First-principles data

Q: What does PBEsol give for a (1 0 0)-oriented surface of tetragonal YZrGe (space group No. 129) (4.1 Å film)?
A: The γ_surf is 1.53 J/m2.

Task: estimate the LDA result for tetragonal ZrPt5Zn4 (space group No. 123).
Answer: D(E) averaged from about 0.2 eV below to about 0.2 eV above E_F 0.353 states/eV per atom

Task: estimate the PBEsol result for neutral antisite Ta on the W sublattice (Ta_W) (site 2 of 2) in hexagonal TaW4N5 (space group No. 187) (40-atom cell, from the pure elements).
Answer: E_f -2.15 eV

Task: estimate the r2SCAN result for tetragonal Li2Cu2TiS4 (space group No. 121).
Answer: length of lattice vector a 5.502 Å, cell length c 11.27 Å, crystallographic density D_x 3.088 g/cm^3, mean nearest-neighbour (NN) spacing 2.316 Å and shortest interatomic distance 2.261 Å

Task: estimate the PET-OMat-S (machine-learned potential) result for an In dopant on a Zn site (In_Zn) in Sr-hardystonite (Sr2ZnSi2O7) (1 in 4).
Answer: substitution energy E_sub 1.34 eV

Task: estimate the r²SCAN+D3(BJ) result for a neutral P vacancy defect (Vac_P) (next to 2 Al and 2 In) in monoclinic InAl7P3As5 (space group No. 8) (48-atom cell, from the pure elements) (remark: doubtful: it includes the strain energy of another functional's geometry).
Answer: E_f 3.66 eV

Q: What does optB88-vdW give for a Si dopant on a Ge site (Si_Ge) in kesterite-type Cu2ZnGeS4 (1 in 4) (remark: doubtful: it includes the strain energy of another functional's geometry)?
A: The substitution energy E_sub is -0.92 eV.

Task: estimate the r2SCAN result for monoclinic HfMoO5 (space group No. 6).
Answer: calculated electronic band gap 1.28 eV

Task: estimate the PBEsol result for a (0 0 1)-oriented surface of triclinic Ca2MnN3 (space group No. 2) (11.5 Å film).
Answer: magnetic moment per atom 0.16 μ_B/atom

Q: What does HSE06 give for monoclinic In3Ga4PAs6 (space group No. 8)?
A: The ΔH_f is -0.40 eV per atom.

Q: What does rVV10 give for a Sn dopant on a Hf site (Sn_Hf) in monoclinic HfTe3 (space group No. 11) (25% Sn)?
A: The D(E) averaged from about 0.4 eV below to about 0.4 eV above E_F is 0.544 states/eV per atom.

Q: What does HSE12s give for the (11-20) surface of RbAuTe (space group P63/mmc) (4.7 Å film) (remark: doubtful: it includes the strain energy of another functional's geometry)?
A: The γ_surf is 0.14 J/m2.

Task: estimate the MACE-MPA-0 (machine-learned potential) result for the (001) surface of MgLa2 (space group Cmcm) (5.7 Å film) (remark: doubtful: the cells may differ in a second way, such as a distortion that only some of them made, so their differences needn't come from the stated change).
Answer: γ_surf 0.62 J/m2

Task: estimate the DD-r²SCANH result for a Mn dopant on a Fe site (Mn_Fe) in monoclinic Fe2TiO5 (space group No. 15) (1 in 8).
Answer: calculated max. energy gap near E_F 1.443 eV, calculated energy separation between the highest filled and lowest empty states 1.443 eV, net μ_spin per cell 1 μB and largest single-site spin moment (m_max) 3.955 μB
In experiments on undoped Fe2TiO5 (alloy, Cmcm), the band gap is 1.81 eV (diffuse reflectance).

Q: What does r²SCAN+rVV10 give for the (110) surface of Cs2RbAsF6 (space group Fm-3m) (10.0 Å film)?
A: The ionization potential is 5.16 eV.

Q: What does r2SCAN give for hexagonal close-packed Ni?
A: The calculated electronic band gap is 0.00 eV.
When Ni (Fm-3m) is measured, the band gap is 0 eV (a metal, no gap).

Task: estimate the PET-OMat-S (machine-learned potential) result for a neutral Ag vacancy defect (Vac_Ag) in tetragonal ScPd9Ag2 (space group No. 123) (24-atom cell, from the pure elements).
Answer: E_f 1.37 eV

Task: estimate the HSE06 result for a Sn dopant on a Bi site (Sn_Bi) in orthorhombic BiGaO3 (space group No. 26) (1 in 6) (remark: doubtful).
Answer: calculated max. energy gap near E_F 1.307 eV

Q: What does r2SCAN give for a (1 0 0)-oriented surface of orthorhombic ordered CdS0.6Te0.4 (space group No. 44) (4.3 Å film)?
A: The CBM depth below vacuum is 3.50 eV.

Q: What does HSE06 give for rhombohedral CuCoS2 (space group No. 166)?
A: The calculated E_g^dir is 2.535 eV and the reciprocal of the direction-averaged inverse hole effective mass is 0.584 mₑ.

Q: What does HSE06 give for Pb substituting for Ga in Cu2Ga2Se3Te (space group C2) (1 in 8)?
A: The calculated max. energy gap near E_F is 0.478 eV and the calculated energy separation between the highest filled and lowest empty states is 0.000 eV.

Task: estimate the r2SCAN result for tetragonal MgCu2SiS4 (space group No. 121).
Answer: volume per atom 18.6 Å3/atom
When MgCu2SiS4 (Pmn21) is measured, the volume is 18.83 Å³/atom (293 K, diffraction).

Q: What does optB88-vdW give for a (10-10)-oriented surface of hexagonal Y3RhIn2Al3 (space group No. 189) (6.2 Å film) (remark: doubtful: it includes the strain energy of another functional's geometry)?
A: The γ_surf is 1.25 J/m2.

Task: estimate the SCAN+rVV10 result for a Sc dopant on an In site (Sc_In) in NaCl-type InP (1 in 16).
Answer: D(E) averaged from about 0.4 eV below to about 0.4 eV above E_F 0.453 states/eV per atom